Simulation summary

crystal, space group, system, measured, functional, remark, result
MgSiAs2, Pna21, -, -, r2SCAN+D3(BJ), -, electron effective mass 0.39 electron masses
Cd₂SSe, "P4̄m2, #115", +3% biaxial strain in the (110) plane, -, evGW@r2SCAN, -, computed band gap 1.66 eV
intermetallic Sc₄Au₃In, "R3̄m, #166", at 4.5 GPa, -, PBEsol, -, lowest optical phonon at the zone centre (negative if imaginary) 30.76 cm⁻¹
A15 V3Ir, Pm-3n, +1.5% uniaxial strain along [001], -, PBEsol, -, lowest optical phonon at the zone centre (negative if imaginary) 132.9 cm⁻¹
Nb3Ga2, P4/mbm, -, -, r2SCAN, -, lowest optical phonon at the zone centre (negative if imaginary) 105.4 cm⁻¹
Sr₄GeS₅, "I4, #79", at 4 GPa, -, r2SCAN, -, lowest optical phonon at the zone centre (negative if imaginary) 40.09 cm⁻¹
monoclinic As₂Te₃, -, +2% biaxial strain in the (001) plane, "unstrained As2Te3 (C2/m): volume 28.35 Å³/atom (300 K, diffraction)", rVV10, -, volume 31.1 Å³ per atom
InGa3VSb5, R3m, -, -, PET-OMat-S (machine-learned potential), -, volume 31.3 Å³ per atom
titanium gallium carbide (Ti₃GaC), "Pm3̄m, #221", -, -, PBEsol, -, highest zone-centre vibration of the computed cell 723.1 cm⁻¹; Poisson's ratio (Hill average) 0.237; longitudinal speed of sound in a polycrystal 7.579 km/s; transverse speed of sound in a polycrystal 4.450 km/s; elastic Debye temperature 609.9 K
NaLiTeO₄, "I4̄, #82", -, -, PBEsol, -, lowest optical phonon at the zone centre (negative if imaginary) 135.2 cm⁻¹
Co2Si, P-62m, -, -, PBEsol+SOC, -, "density of states within about 0.2 eV of the Fermi level 0.920 states/eV per atom; largest spin moment on one atom 1.040 μB; largest orbital moment on one atom, in size 0.059 μB"
Al₆AsSb₅, "Pmm2, #25", -, -, PBEsol, -, volume 28.0 Å³ per atom
bromellite (BeO), -, "+2% biaxial strain in the (10-10) plane, other dimensions held", -, r2SCAN, -, mean distance to the nearest neighbour 1.653 Å; shortest distance from Be to its first shell of neighbours 1.653 Å; longest distance from Be to its first shell of neighbours 1.681 Å
PdNi2InSb, P3m1, -, -, MACE-MPA-0 (machine-learned potential), without LO-TO splitting, highest zone-center phonon 239 cm⁻¹
intermetallic Mo₃Cr, "Immm, #71", -, -, r2SCAN, -, lowest optical phonon at the zone centre (negative if imaginary) 145.5 cm⁻¹
RuGe, R-3m, on the lattice of PtGe, -, r2SCAN+SOC, -, density of states within about 0.2 eV of the Fermi level 1.256 states/eV per atom; mean Fermi velocity 2.832 10⁵ m/s
Mg₂OS, "Pmmn, #59", -, -, r2SCAN, -, volume 13.8 Å³ per atom
intermetallic Nb₈Ag, "I4/mmm, #139", -, -, HSE06, -, volume 17.8 Å³ per atom
MgZn2STeSe, C2, -, -, PBEsol, -, bulk modulus 56 GPa
K₃TeF, "Pm3̄m, #221", -, -, AM05, -, computed band gap 2.46 eV
potassium strontium antimonide (KSrSb), "P4/nmm, #129", on the lattice of KCaSb, -, r2SCAN, -, median energy of the optical transitions 3.861 eV
indium aluminum phosphide (In₆AlP₇), "I4̄m2, #119", -, -, HSE06, -, computed smallest direct gap 1.645 eV
calcium platinum oxide (Ca₃PtO₄), "I4/mmm, #139", -, -, r2SCAN, -, electron effective mass 0.83 electron masses
barium lanthanum iron oxide (Ba₂LaFeO₆), "Fm3̄m, #225", -, -, HSE06, not the ground state; without LO-TO splitting, highest zone-center phonon 702 cm⁻¹